CsMg2(BF4)5 (space group P-1) was studied in DFT-r2SCAN, where its B0 equals 6 GPa. The (10-17) face of Mg3NiSbTe2 (space group R3m) was studied in RPBE, where its adsorption energy of atomic hydrogen at the GGA-RPBE level equals -0.25 eV. Mg4NiRh6Bi6 (space group Im-3m) was studied in r2SCAN+rVV10, where its volume equals 19.1 Å³/atom. tantalum tin carbide (Ta13Sn2C12) (space group R-3m) was studied in DFT-r2SCAN, where its D_calc equals 13.33 g/cm3, its decomposition energy ΔEd (compound minus competing phases) equals 39 meV per atom, its cohesive energy Ec equals 8.07 eV atom⁻¹ and its Fermi-level density of states equals 0.29 per eV per atom. Within r2SCAN+U, inverse spinel NiGa2O4 (space group Imma) is found to have a maximum local magnetic moment of 1.69 μ_B, a saturation magnetisation μ_0M_s of 0.00 T and a lowest energy among non-FM spin configurations, referenced to FM of -6 meV per magnetic atom. K2Cr2AsS3 (space group R-3m) was studied in DFT-r2SCAN, where its maximum local magnetic moment equals 2.85 μ_B, its saturation magnetisation μ_0M_s equals 0.35 T, its magnitude of the spin polarization at the Fermi level equals 99 % and its lowest energy among non-FM spin configurations, referenced to FM equals 8 meV per magnetic atom. Within DFT-r2SCAN, lanthanum selenide (La3Se4) (space group I-43d) is found to have a volume of 26.9 Å³/atom. When La3Se4 (I-43d) is measured, the volume is 26.45 Å³/atom (diffraction). manganese indium nitride (Mn2InN) (space group Cmcm) was studied in DFT-r2SCAN, where its D_calc equals 6.69 g/cm3, its cohesive energy Ec equals 3.72 eV atom⁻¹ and its Fermi-level density of states equals 0.368 per eV per atom. Within DFT-r2SCAN, nickel gold beryllium silicide (Ni43Au14BeSi) (space group P3) is found to have a D_calc of 12.17 g/cm3, a decomposition energy ΔEd (compound minus competing phases) of 78 meV per atom, a cohesive energy Ec of 4.31 eV atom⁻¹ and a Fermi-level density of states of 0.89 per eV per atom. The (0001) face of AlSi3AsSe6 (space group R3m) was studied in r2SCAN+rVV10 (remark: may be polar), where its surface energy equals 0.35 J/m2. Within r2SCAN+rVV10, the (01-18) face of AlSbSi2As8Te6 (space group R3) (remark: may be polar) is found to have a surface energy of 0.44 J/m2. Within r2SCAN+rVV10, calcium oxide (CaO2) (space group Pnnm) is found to have a calculated bandgap of 3.87 eV. thallium niobium oxide (Tl3NbO4) (space group Pmn21) was studied in an optimally tuned hybrid with spin-orbit coupling, where its calculated bandgap equals 3.35 eV. cesium carbide (Cs3C14) (space group C2/m) was studied in r2SCAN+rVV10, where its formation enthalpy equals -0.05 eV atom⁻¹. diaspore (AlO(OH)) was studied in r2SCAN+D4, where its formation enthalpy equals -2.54 eV atom⁻¹. Experiment gives it a formation enthalpy of -1003 kJ/mol (powder, calorimetry of the decomposition). Within r2SCAN+rVV10, lithium barium aluminum nitride (LiBaAl3N4) (space group Cm) is found to have a formation enthalpy of -1.32 eV atom⁻¹. Within DFT-r2SCAN, nickel cobalt osmium telluride (Ni10Co5OsTe32) (space group C2/m) is found to have a formation enthalpy of -0.19 eV atom⁻¹. hafnium iron silicide (HfFe8Si4) (space group Immm) was studied in DFT-r2SCAN, where its total magnetic moment per atom equals 0.00 μB per atom. lanthanum praseodymium fluoride (LaPrF6) (space group P321) was studied in r2SCAN+rVV10, where its D_calc equals 6.16 g/cm3 and its decomposition energy ΔEd (compound minus competing phases) equals 1 meV per atom. Within DFT-PBEsol, the (10-11) face of rhenium boride (Re3B4) (space group P63/mmc) is found to have a surface energy of 3.76 J/m2. LuOF (space group R-3m) was studied in DFT-r2SCAN, where its D_calc equals 9.30 g/cm3, its decomposition energy ΔEd (compound minus competing phases) equals 14 meV per atom and its cohesive energy Ec equals 6.77 eV atom⁻¹. Within r2SCAN+U, potassium nickel oxide (K2Ni2O3) (space group I213) is found to have a maximum local magnetic moment of 1.49 μ_B, a saturation magnetisation μ_0M_s of 0.00 T and a lowest energy among non-FM spin configurations, referenced to FM of -61 meV per magnetic atom. Within DFT-r2SCAN, Ga5SbAs4 (space group Cmc21) is found to have a D_calc of 5.34 g/cm3, a decomposition energy ΔEd (compound minus competing phases) of 32 meV per atom and a cohesive energy Ec of 3.19 eV atom⁻¹. Within DFT-r2SCAN, HoOI (space group P4/nmm) is found to have a modulus of rigidity of 20 GPa and a modulus of elasticity of 48 GPa.